Computed values

With r²SCAN, we obtain for tetragonal ordered Ga0.25Al0.75N (space group P-4m2) ((100) plane strained biaxially by +1%) a volume per atom of 10.8 A^3/atom. With HSE, we obtain for cubic AlCuIrZr (space group F-43m) a B0 of 177 GPa. With GGA-PBEsol, we obtain for orthorhombic Cs2TeS2 (space group Cmc21) a vt (polycrystal) of 1.477 km/s and an elastic Debye temperature θD of 150.4 K. Calculations on hexagonal Ti2CAs (space group P63/mmc) with LDA (VWN) yield an electronic density of states near the Fermi level (within about 0.2 eV) of 0.637 states/eV per atom. Calculations on cubic W4ZrSc (space group F-43m) (-2.25% biaxial strain parallel to (111), zero out-of-plane strain) with HSE yield a calculated band-gap energy of 0.00 eV. With HISS, we obtain for tetragonal ZnSr2 (space group I4/mcm) an electronic density of states near the Fermi level (within about 0.2 eV) of 0.818 states/eV per atom. Calculations on HfMoSn2S8 (space group C2/m) (at 2 GPa) with r²SCAN yield a lattice parameter a of 12.46 Å, a lattice constant b of 7.290 Å, a lattice parameter c of 6.993 Å, a mass density of 4.816 g/cc, a mean NN distance of 2.475 Å and a minimum distance from Hf to its nearest neighbors of 2.534 Å. Calculations on monoclinic ordered Ga0.75Al0.25Sb0.25As0.75 (space group Pm) with MACE-MPA-0 (machine-learned potential) yield a formation enthalpy of -0.32 eV atom⁻¹. Calculations on rhombohedral MgCN2 (space group R-3m) ((0001) plane strained biaxially by +0.75%) with r²SCAN yield a calculated lowest direct bandgap of 5.159 eV. Calculations on orthorhombic Be3MgC8 (space group Immm) with HSE (remark: doubtful: it includes the strain energy of another functional's geometry) yield an alloy formation enthalpy from the P42/mnm parent compounds MgC2 and BeC2 of 64.21 meV per atom. With GGA-PBEsol, we obtain for CsLi5Bi2 (space group P3m1) (remark: without LO-TO splitting) an ω_max(Γ) of 429 cm^-1. With PET-OMat-S (machine-learned potential), we obtain for trigonal Ge3SeTe2 (space group P3m1) (+2.4% biaxial strain parallel to (0001), zero out-of-plane strain) a minimum optical phonon frequency ω_min at the Γ point (imaginary modes negative) of 41.37 cm^-1. Calculations on tetragonal Co4Ge (space group I4/m) with HSE yield a volume per atom of 12.0 A^3/atom. As measured, Li2O (Fm-3m) has a static permittivity of 8.8 (polycrystal, 298 K). Calculations on antifluorite Li2O with r²SCAN yield a total (electronic + ionic) dielectric constant of 7.0. Calculations on tetragonal HfSi3C4 (space group P-4m2) with RPA@r2SCAN yield a formation enthalpy of -0.16 eV atom⁻¹. Calculations on orthorhombic BiInO4 (space group Cmcm) with GGA-PBEsol yield a formation enthalpy of -0.97 eV atom⁻¹. In the lab, CdY (Pm-3m) shows a volume of 25.72 Å³/atom (diffraction). With SevenNet-l3i5 (machine-learned potential), we obtain for B2 CdY (space group Pm-3m) a volume per atom of 26.6 A^3/atom. Calculations on rhombohedral ordered Sn0.4Ge0.6S0.4Se0.6 (space group R3m) with PET-MAD-S 1.6 (machine-learned potential) (remark: doubtful: the cell is unstable against strain in DFT) yield a B0 of 27 GPa. With MACE-MPA-0 (machine-learned potential), we obtain for trigonal Al2In4P3Sb3 (space group P3m1) (remark: without LO-TO splitting) an ω_max(Γ) of 399 cm^-1. With LDA (VWN), we obtain for tetragonal AlCuRh2 (space group P4/mmm) an electronic density of states near the Fermi level (within about 0.2 eV) of 1.004 states/eV per atom and a mean Fermi speed of 2.842 10⁵ m/s. Calculations on tetragonal Ru2MnTi (space group P4/mmm) with r2SCAN-L (remark: doubtful: it includes the strain energy of another functional's geometry) yield a formation enthalpy of -0.45 eV atom⁻¹. Calculations on AlIn3PAsSb2 (space group Cm) with GGA-PBEsol yield a volume per atom of 29.0 A^3/atom. Calculations on ZrTaSi2O7 (space group C2) with CHGNet 0.3.0 (machine-learned potential) yield a volume per atom of 12.1 A^3/atom. With HSE, we obtain for Fe3GaAl2 (space group P4/mmm) (-3.6% biaxial strain in the (001) plane, other dimensions held) an electronic density of states near the Fermi level (within about 0.2 eV) of 0.296 states/eV per atom, an electron spin polarization in an energy window around EF of -26.64 %, a largest on-site spin moment of 2.586 μ_B, a total energy per atom referenced to zero strain of 184.5 meV per atom and an average in-plane normal stress (+ tensile, − compressive) of -13.54 GPa. Calculations on orthorhombic RuAsP (space group Pmn21) (+3% biaxial strain parallel to (001), zero out-of-plane strain) with r²SCAN yield a mean NN distance of 2.387 Å, a minimum distance from Ru to its nearest neighbors of 2.369 Å and a longest Ru bond length in the first coordination shell of 2.559 Å. Calculations on rock-salt ScN with PET-OMAD-S (machine-learned potential) yield an isotropic shear modulus μ (Hill approximation) of 164.0 GPa, a Hill-averaged Young's modulus of 383.8 GPa, an elastic constant C11 of 408.9 GPa, an elastic constant C12 of 86.37 GPa, an elastic constant C44 of 165.8 GPa and a ν (Hill average) of 0.170. Calculations on cubic SnIrRhHf (space group F-43m) with LDA (remark: without LO-TO splitting) yield an ω_max(Γ) of 167 cm^-1. Calculations on rhombohedral ZnCd2CaSe4 (space group R3m) (at 2 GPa) with evGW0@PBEsol yield a calculated lowest direct bandgap of 1.852 eV. Experimentally, MgBr2 (trigonal, P-3m1) has a density of 3.72 g/cm³. Calculations on rhombohedral MgBr2 (space group R-3m) with HSE06+D3 yield a mass density of 3.716 g/cc, a mean NN distance of 2.668 Å, a lattice parameter a of 3.833 Å, a lattice parameter c of 19.39 Å and a mean distance between the bromine site and the 3 closest atoms of 2.668 Å. Calculations on tetragonal V2ScYO8 (space group I-4) ((001) plane strained biaxially by -1.5%) with GGA-PBEsol yield a total energy per atom referenced to zero strain of 4.822 meV per atom and an average in-plane normal stress (+ tensile, − compressive) of -4.795 GPa. With GGA-PBEsol, we obtain for tetragonal CuW (space group P4/mmm) a formation enthalpy of 0.35 eV atom⁻¹. With AM05, we obtain for CsKC8N6 (space group Cm) a formation enthalpy of 0.20 eV atom⁻¹.